r²SCAN predicts that hexagonal ordered Cd0.5Zn0.5S0.5Se0.5 [No. 186] ((10-10) in-plane biaxial strain of +2%) has a V/N of 24.5 Å³/atom.
TM gives hexagonal BaPd2Si [No. 194] a density of states within about 0.2 eV of the Fermi energy of 0.639 states/eV per atom.
Experimentally, unstrained WB (I41/amd) has a volume of 10.27 Å³/atom (diffraction). GGA-PBEsol gives beta-WB [No. 63] (+0.8% [010] uniaxial strain) a V/N of 10.3 Å³/atom.
GGA-PBEsol predicts that rhombohedral B5P2AsSb2 [No. 160] has a formation enthalpy of 0.10 eV/atom.
r2SCAN+rVV10 gives triclinic ordered MoOI0.5Cl3.5 [No. 1] a longest Cl bond length in the first coordination shell of 2.308 angstrom.
revTPSS predicts that tetragonal Zr2Si [No. 140] has a density of states within about 0.2 eV of the Fermi energy of 0.499 states/eV per atom.
vdW-DF-cx gives rhombohedral Sr2TeCl2 [No. 166] a hole effective mass (harmonic mean over directions) of 0.664 m_0, a VRH shear modulus G of 13.65 GPa, a Young's modulus (Voigt–Reuss–Hill average) of 35.29 GPa, an elastic constant C11 of 61.52 GPa and an elastic constant C12 of 20.66 GPa.
PET-OMat-S (machine-learned potential) gives orthorhombic NbRhCu2Ni2 [No. 44] a wavenumber of the lowest-lying optical phonon at the Brillouin zone centre (negative if imaginary) of 96.77 cm-1.
HSE predicts that rhombohedral V9W4 [No. 166] has a net magnetization of 0.11 μB/atom.
GGA-PBEsol predicts that cubic HfNi4Cd [No. 216] has a wavenumber of the lowest-lying optical phonon at the Brillouin zone centre (negative if imaginary) of 116.8 cm-1.
PBEsol+DMFT gives tetragonal Ni3Fe [No. 139] a largest lasting magnetic moment of any d shell in the paramagnetic regime of 2.461 μB and a largest unscreened (instantaneous) d-shell local moment of 2.708 μB.
When SrHgGeSe4 (Ama2) at ambient pressure is measured, the volume is 27.61 Å³/atom (293 K, diffraction). GGA-PBEsol gives orthorhombic SrHgGeSe4 [No. 40] (at 1 GPa) a V/N of 26.6 Å³/atom.
r2SCAN+D3(BJ) predicts that monoclinic ordered WS0.75Se1.25 [No. 6] ((001) in-plane biaxial strain of -0.8%) has a hole effective mass (harmonic mean over directions) of 0.785 m_0, a ΔE vs. the undeformed cell of 2.194 meV atom⁻¹ and a half-trace of the in-plane stress tensor (compression negative) of -2.192 GPa.
MACE-MPA-0 (machine-learned potential) predicts that rhombohedral HfZr4CN4 [No. 160] (+1% [1-100] uniaxial strain) has a V/N of 12.3 Å³/atom.
HSE gives Ca2MgAu2 [Immm] a Θ_D (elastic) of 175.1 K.
GGA-PBEsol gives orthorhombic NbCr2InB4 [No. 47] a density of states within about 0.2 eV of the Fermi energy of 0.497 states/eV per atom, a VRH shear modulus G of 112.2 GPa, a Young's modulus (Voigt–Reuss–Hill average) of 287.5 GPa, a ν_VRH of 0.282, a polycrystalline longitudinal sound velocity of 7.109 km s⁻¹ and a S-wave velocity of the polycrystalline material of 3.918 km s⁻¹.
GGA-PBEsol gives orthorhombic Fe6Co5Ni [No. 71] a compression modulus of 217 GPa.
GGA-PBEsol predicts that tetragonal SrCuSb [No. 129] (remark: doubtful: differences from other cells or methods may come from unequal k-meshes, smearings or other settings) has a compression modulus of 51 GPa.
r²SCAN predicts that orthorhombic ZrCrSi4C6 [No. 25] has a net magnetization of 0.16 μB/atom.
PET-OMat-S (machine-learned potential) gives orthorhombic ordered In0.4Al0.6P0.2As0.8 [No. 44] a V/N of 25.2 Å³/atom.
GGA-PBEsol gives Ta3Ge [I-4] (-1.5% biaxial strain in the (001) plane) a density of states within about 0.4 eV of the Fermi energy of 0.639 states/eV per atom, a ΔE vs. the undeformed cell of 8.891 meV atom⁻¹ and a half-trace of the in-plane stress tensor (compression negative) of -5.673 GPa.
r²SCAN gives Pd5Zn3 [Cmmm] (+3% biaxial strain in the (010) plane) a lattice parameter a of 7.054 angstrom, a length of lattice vector b of 7.925 angstrom, a c of 4.195 angstrom, a density of 10.31 g/cm3, an average nearest-neighbor distance of 2.636 angstrom and a smallest first-neighbour distance of palladium of 2.604 angstrom.
r²SCAN gives tetragonal VPd6In [No. 123] (at 2.5 GPa) a V/N of 15.0 Å³/atom.
rev-vdW-DF2 gives TaPtS2Se2 [Pm] a V/N of 20.7 Å³/atom.
r²SCAN predicts that zinc-blende MgSe [F-43m] (+1.12% shear strain between [001] and [110]) has a CBM effective mass of 0.21 m_0.
r²SCAN gives Sr4TaSbN2O6 [Amm2] a computed energy gap of 3.20 eV.
r2SCAN+rVV10 gives rhombohedral YNiAl4Sn2 [No. 166] (fixed YNiAl4Ge2 cell) a density of states within about 0.2 eV of the Fermi energy of 0.189 states/eV per atom.
PET-OMat-S (machine-learned potential) gives rhombohedral Ti3Nb4N7 [No. 166] an elastic constant C44 of 162.3 GPa, a ν_VRH of 0.314, a polycrystalline longitudinal sound velocity of 7.859 km s⁻¹, a S-wave velocity of the polycrystalline material of 4.092 km s⁻¹ and a Θ_D (elastic) of 624.0 K.
LDA predicts that cubic Ca6In2O [No. 225] ((110) in-plane biaxial strain of -1%) has a density of states within about 0.2 eV of the Fermi energy of 1.083 states/eV per atom.
r2SCAN+SOC predicts that hexagonal SrCu3Al2 [No. 191] has a V/N of 17.1 Å³/atom.
HSE predicts that Au2CdSiS2Se2 [C2] has a computed E_g^dir of 1.610 eV, a hole effective mass (harmonic mean over directions) of 0.647 m_0, a VRH shear modulus G of 10.49 GPa, a Young's modulus (Voigt–Reuss–Hill average) of 28.84 GPa, a ν_VRH of 0.375 and a polycrystalline longitudinal sound velocity of 2.842 km s⁻¹.
r²SCAN predicts that tetragonal Hf2RhZn3 [No. 99] (fixed Hf2RhAu3 cell) has a density of states within about 0.2 eV of the Fermi energy of 0.803 states/eV per atom.